Calculated properties

intermetallic Zn₂GaAl₂ (space group #139) | r²SCAN | volume 17.6 Å³/atom
In₂GaAlSb₃As (space group #1), +1% (001) biaxial strain | GGA-PBEsol | volume 30.2 Å³/atom
magnesium silicide (MgSi₂) (space group #166) | vdW-DF2 | volume 20.8 Å³/atom
Si7C (space group Pmm2), -0.8% uniaxial strain along [100] | PET-MAD-S 1.6 (machine-learned potential) | volume 17.1 Å³/atom
In₇As₂Sb₅ (space group #160), uniaxially strained by -1.5% along [11-20] | GGA-PBEsol | volume 32.6 Å³/atom
KZn₂BS₃Cl₂ (space group #155) | LDA | volume 21.6 Å³/atom
intermetallic CdPtNiPb (space group #216) | GGA-PBEsol | volume 17.2 Å³/atom
NbVC (space group I-42d) | GGA-PBEsol | volume 12.5 Å³/atom
strontium scandium niobium oxide (Sr₂ScNbO₆) (space group #225) | BEEF-vdW | volume 13.7 Å³/atom
InNbO4 (space group P2/c), at 2 GPa | r²SCAN+D3(BJ) | volume 11.9 Å³/atom; vs expt.: InNbO4 (P2/c) at ambient pressure: volume = 11.96 Å³/atom (diffraction)
TeSe₃O₁₂ (space group #3) | MACE-MPA-0 (machine-learned potential) | volume 12.1 Å³/atom
strontium thallium tantalum oxide (Sr₂TlTaO₆) (space group #12) | r²SCAN | volume 14.1 Å³/atom
HgInAsSe (space group R3m) | GGA-PBEsol | volume 28.6 Å³/atom
barium zinc silicide (Ba₂ZnSi) (space group #38) | vdW-DF2 | volume 36.5 Å³/atom
intermetallic SrPd₃Au₂ (space group #65) | AM05 | volume 19.1 Å³/atom
Au2Ag (space group I4/mmm) | AM05 | volume 16.9 Å³/atom